| Crystal | Space group | Case | Functional | Remark | Result | observed |
|---|---|---|---|---|---|---|
| Ba2BiTaO6 | Pmm2 | - | DFT-LDA | - | calculated band gap 1.89 eV | Ba2BiTaO6 (R-3): band gap 3.2 eV (film, 40 nm, optical absorption) |
| monoclinic Zn$_{5}$CdO$_{6}$ | #8 | under uniaxial strain of +1% in the [100] direction | GGA-PBE | - | volume 13.1 Å³/atom | - |
| orthorhombic Ta$_{2}$NbV$_{2}$C$_{5}$ | #71 | under uniaxial strain of +2.4% in the [010] direction | GGA-PBE | - | volume 10.6 Å³/atom | - |
| GaAlSb2 | P3m1 | - | GGA-PBEsol | - | volume 29.0 Å³/atom | - |
| orthorhombic ordered Sn$_{0.1}$Si$_{0.4}$Ge$_{0.5}$ | #44 | under biaxial strain of -1% in the (001) plane | r2SCAN meta-GGA | - | lattice constant a 3.954 Å; lattice constant b 19.79 Å; lattice constant c 5.696 Å; density 4.427 g/cm³; mean distance to the nearest neighbour 2.407 Å; shortest distance from Si to its first shell of neighbours 2.383 Å | - |
| TaZr2N3 | I4/mmm | - | DFT-LDA | - | density of states within about 0.2 eV of the Fermi level 0.361 states/eV per atom | - |
| tetragonal ordered Hf$_{0.75}$Zr$_{0.25}$O$_{2}$ | #121 | under uniaxial strain of -1% in the [001] direction | GGA-PBEsol | - | energy relative to the unstrained cell 1.279 meV/atom; uniaxial stress, positive in tension -3.360 GPa | - |
| tetragonal perovskite TiBaO$_{3}$ | - | at 8 gigapascals | rigid-ion Morse (force field) | doubtful | lowest optical phonon at the zone centre (negative if imaginary) 205.0 cm⁻¹ | - |
| orthorhombic Ru$_{2}$Y$_{2}$GeSi | #31 | - | GGA-PBE | - | formation energy -0.76 eV/atom | - |
| Cs2CdS2O6 | R-3m | - | GGA-PBEsol | - | density 4.669 g/cm³; mean distance to the nearest neighbour 1.898 Å; lattice constant a 5.634 Å; lattice constant c 20.89 Å; mean distance from the S site to its 3 nearest neighbours 1.548 Å | - |
| Cr3Co3Ir2 | P-6m2 | -0.8% biaxial strain in the (0001) plane | DFT-LDA | - | volume 11.1 Å³/atom | - |
| ScBi2InO6 | R-3 | - | GGA-PBEsol | doubtful | hole mass (harmonic mean over directions) 3.002 m_e | - |
| ScTaO4 | Cmc21 | - | GGA-PBEsol | - | volume 12.6 Å³/atom | - |
| HfOS | P213 | +1.5% biaxial strain in the (001) plane, other dimensions held | GGA-PBEsol | - | hole mass (harmonic mean over directions) 0.599 m_e; energy relative to the unstrained cell 6.687 meV/atom; mean in-plane stress, positive in tension 4.881 GPa | - |
| orthorhombic W$_{2}$O$_{5}$ | #65 | under biaxial strain of +1% in the (001) plane | DFT-LDA | - | density of states within about 0.2 eV of the Fermi level 0.267 states/eV per atom | - |
| RbScF4 | P4/mbm | - | PET-MAD-S 1.6 (machine-learned potential) | - | lowest optical phonon at the zone centre (negative if imaginary) -72.87 cm⁻¹ | - |
| monoclinic AgAu$_{3}$Pd$_{2}$ | #12 | under biaxial strain of +0.5% in the (001) plane | r2SCAN meta-GGA | - | calculated band gap 0.00 eV | - |
| trigonal Sc$_{2}$LuN$_{3}$ | #164 | - | GGA-PBEsol | - | volume 11.8 Å³/atom | - |
| tetragonal MoLi$_{2}$F$_{6}$ | #136 | cell parameters taken from Li$_{2}$CrF$_{6}$ | GGA-PBEsol | - | largest spin moment on one atom 1.682 μB | - |
| monoclinic Ge$_{2}$SiN$_{4}$ | #9 | under uniaxial strain of -1% in the [010] direction | GGA-PBEsol | doubtful | hole mass (harmonic mean over directions) 1.369 m_e | - |
| trigonal ordered MoS$_{0.5}$Se$_{1.5}$ | #164 | under biaxial strain of +1.5% in the (0001) plane | PBE+D3(BJ) | - | calculated smallest direct gap 1.289 eV | - |
| trigonal Nb$_{3}$Hf$_{3}$C$_{4}$ | #156 | - | PET-OMAD-S (machine-learned potential) | - | volume 14.0 Å³/atom | - |
| rhombohedral Al$_{2}$W$_{3}$Nb$_{3}$ | #155 | - | PET-OMAD-S (machine-learned potential) | without LO-TO splitting | highest zone-center phonon 313 cm-1 | - |
| monoclinic Ca$_{2}$SiO$_{4}$ | #14 | - | MACE-MPA-0 (machine-learned potential) | - | formation energy -3.22 eV/atom | formation enthalpy -2308 kJ/mol (monoclinic) |